{"compound": "Ge2C3", "space_group": "R3m", "system": "on the lattice of Si2C3", "method": "PBEsol", "mean nearest-neighbour (NN) spacing [angstrom]": 1.738, "average distance from the Ge site to its first coordination shell [angstrom]": 1.839}
{"compound": "ordered Sn0.5Ge0.5Pb3", "space_group": "P-42m, tetragonal", "system": "under biaxial strain of +0.75% in the (001) plane", "method": "r2SCAN", "a [angstrom]": 6.777, "length of lattice vector c [angstrom]": 6.750, "crystallographic density Dx [g/cm³]": 7.684, "mean nearest-neighbour (NN) spacing [angstrom]": 2.868, "minimum first-shell distance around Pb [angstrom]": 2.803, "longest Pb bond length in the first coordination shell [angstrom]": 2.991}
{"compound": "Y2ScAlO6", "space_group": "P-6m2", "system": "on the lattice of La2ScAlO6", "method": "AM05", "direction-averaged hole mass mh (harmonic mean) [m0]": 1.258}
{"compound": "rock-salt ScBi", "space_group": "Fm-3m, cubic", "method": "r2SCAN", "electronic DOS in a window of about ±0.2 eV centered on the Fermi energy [states/eV per atom]": 0.153, "Fermi velocity averaged over the Fermi surface [10⁵ m/s]": 6.267, "Hill-averaged shear modulus GH [GPa]": 36.44, "E_Hill [GPa]": 91.81, "C11 [GPa]": 143.1, "C12 [GPa]": 23.96}
{"compound": "TiO2", "space_group": "P42/nmc, tetragonal", "expt.": "TiO2 (P42/mnm): volume 10.39 Å³/atom (diffraction)", "method": "PBE", "cell volume per atom [Å³/atom]": 10.2}
{"compound": "1T-HfSe2", "space_group": "P-3m1, trigonal", "method": "PBE+D3(BJ)", "remark": "doubtful: the gap is so narrow that the bands may be inverted", "direction-averaged hole mass mh (harmonic mean) [m0]": 0.271}
{"compound": "Ge", "method": "vdW-DF2", "theoretical bandgap energy [eV]": 0.00}
{"compound": "WMoSe2Te2", "space_group": "P-6m2, hexagonal", "system": "under biaxial strain of +1.2% in the (0001) plane", "method": "rev-vdW-DF2", "lowest optical-branch frequency at the BZ center (negative for an imaginary mode) [cm^-1]": 24.72}
{"compound": "Fe6Co6PtNi", "space_group": "P4mm, tetragonal", "system": "-1.5% uniaxial deformation along [100]", "method": "PBE", "cell volume per atom [Å³/atom]": 11.8}
{"compound": "Sn4S3Se5", "space_group": "Cm", "method": "SevenNet-l3i5+D3(BJ) (machine-learned potential)", "ΔEf [eV/atom]": -0.43}
{"compound": "K2V5O10", "space_group": "P1, triclinic", "method": "PBE+U", "magnetic moment per atom [μB per atom]": 0.06}
{"compound": "GaAl2P3", "space_group": "P3m1, trigonal", "system": "using the GaAl2As3 cell parameters", "method": "r²SCANh", "theoretical lowest direct bandgap [eV]": 2.223}
{"compound": "Li2CuBr3", "space_group": "P-3m1, trigonal", "method": "PBE+D3(BJ)", "electron band mass [m0]": 0.30}
{"compound": "Hf4CN3", "space_group": "Cmmm, orthorhombic", "method": "r2SCAN", "a [angstrom]": 6.434, "length of lattice vector b [angstrom]": 9.085, "length of lattice vector c [angstrom]": 3.209, "crystallographic density Dx [g/cm³]": 13.60, "mean nearest-neighbour (NN) spacing [angstrom]": 2.259, "minimum first-shell distance around Hf [angstrom]": 2.245}
{"compound": "MoSSe", "space_group": "P-3m1", "method": "PET-OMAD-S+D3(BJ) (machine-learned potential)", "C44 [GPa]": 23.58, "Poisson's ratio from the Hill-averaged bulk and shear moduli": 0.253}
{"compound": "SnGeSe2", "space_group": "Pm", "method": "PBEsol", "compression modulus [GPa]": 46}